At the DFT (r2SCAN) level, tetragonal hafnium titanate (HfTiO4) (No. 115) (P = 6 GPa) shows a calculated band gap of 2.8 eV. In the lab, HfTiO4 (orthorhombic, Pbcn) shows an optical gap of 3.42 eV (nanostructure, nanocrystalline sputtered film, allowed indirect transition, optical transmission).
At the hybrid DFT (HSE06) level, tetragonal CsAgO (No. 139) shows a calculated band gap of 2.7 eV.
At the DFT-PBE level, orthorhombic PbCaO2 (No. 51) shows a calculated band gap of 1.5 eV.
According to hybrid DFT (HSE06), a two-dimensional structure of Ti2Se3S (isotropic in-plane strain of +3%) has a calculated band gap of 1.6 eV.
At the DFT (LDA) level, cubic silver(I) iodide (AgI) (No. 225) ((001) plane strained biaxially by -0.8%) shows a calculated band gap of 0.2 eV. In the lab, unstrained AgI (phase not stated) shows a band gap of 2.82 eV.
At the hybrid DFT (HSE06) level, tetragonal ScSi2TaO8 (No. 119) (-2% uniaxial deformation along [001]) shows a calculated band gap of 5.3 eV.
According to DFT (LDA), a two-dimensional structure of TiPt2S2Se4 (+2% uniaxial strain along the shortest lattice vector, other dimensions fixed) has a calculated band gap of 0.7 eV.
At the DFT-PBE level, Co2FeAl (Fm-3m) (+1.5% uniaxial strain along [001]) shows a calculated band gap of 0.0 eV.
According to DFT-PBE, zincblende cadmium(II) sulfide has a calculated band gap of 1.1 eV. In the lab, it shows a band gap of 2.5 eV (cubic, direct).
According to DFT-PBEsol, trigonal MnCoAsBr (No. 156) (P = 4 GPa) has a calculated band gap of 0.0 eV.
According to DFT-PBE, hexagonal PVC2 (No. 186) has a calculated band gap of 0.0 eV.
According to HSE06@PBE, hexagonal antimony(III) iodide (SbI3) (No. 173) has a calculated band gap of 2.2 eV. In experiments on SbI3 (R-3), the band gap is 2.2 eV.
According to DFT-PBE, NbWCN (P3m1) (+2.4% biaxial strain in the (0001) plane) has a calculated band gap of 0.0 eV.
According to optB86b-vdW, monoclinic HfO2 (P21/c) has a calculated band gap of 3.9 eV. In experiments on HfO2 (P21/c), the band gap is 5.9 eV.
According to PBE0, tetragonal Ca3Ti2SnO9 (No. 123) has a calculated band gap of 4.1 eV.
At the WC level, a sheet of TaMoTe4 shows a calculated band gap of 0.0 eV.
At the PBE+D3(BJ) level, a two-dimensional structure of gallium(II) selenide (GaSe) shows a calculated band gap of 2.0 eV.
At the DFT (LDA) level, FeSb (P63/mmc) (spins alternating (10-10) planes) shows a calculated band gap of 0.0 eV.
At the HSE06@PBE level, orthorhombic CdAs (No. 61) shows a calculated band gap of 0.6 eV.
According to PBE+D3(BJ), rhombohedral Al4PAs2Sb (No. 160) (+1% uniaxial deformation along [0001]) has a calculated band gap of 0.5 eV.
According to HSE06@PBE, MgO (Fm-3m) has a calculated band gap of 6.5 eV. In experiments on it, the band gap is 7.8 eV (magnesia).
At the PBE0@PBE level, tetragonal Zn3SeTe2 (No. 119) (+2.4% uniaxial deformation along [001]) shows a calculated band gap of 2.6 eV.
According to rSCAN, LiMgIn2 (F-43m) has a calculated band gap of 0.0 eV.
At the DFT-PBE level, orthorhombic Sn2CO6 (No. 21) shows a calculated band gap of 1.6 eV.
According to LAK, BaSrZr2O6 (P4/mmm) has a calculated band gap of 3.9 eV.
At the HSE06@PBE level, GeSiO4 (P2) (-1.5% uniaxial strain along [001]) shows a calculated band gap of 6.4 eV.
According to revPBE+D3(BJ), chalcopyrite copper gallium selenide has a calculated band gap of 0.2 eV. In experiments on it, the band gap is 1.68 eV (chalcopyrite).
At the GW (G0W0 from PBE) level, trigonal W2S3Se (No. 156) (+1% biaxial strain in (0001), no Poisson relaxation) (remark: doubtful) shows a calculated band gap of 1.3 eV.
According to PBE+SOC, tetragonal Y2PdInGe4 (No. 123) has a calculated band gap of 0.0 eV.
According to DFT-PBEsol, tetragonal indium orthovanadate (InVO4) (No. 88) (+1.5% uniaxial deformation along [110]) has a calculated band gap of 1.6 eV.
At the HSE06@PBE level, Ta2O5 (I4/mmm) shows a calculated band gap of 3.5 eV. In experiments on Ta2O5 (phase not stated), the band gap is 4.0 eV.
According to DFT-PBEsol, otavite (cadmium(II) carbonate) (No. 167) ((0001) plane strained biaxially by +3%) has a calculated band gap of 2.5 eV.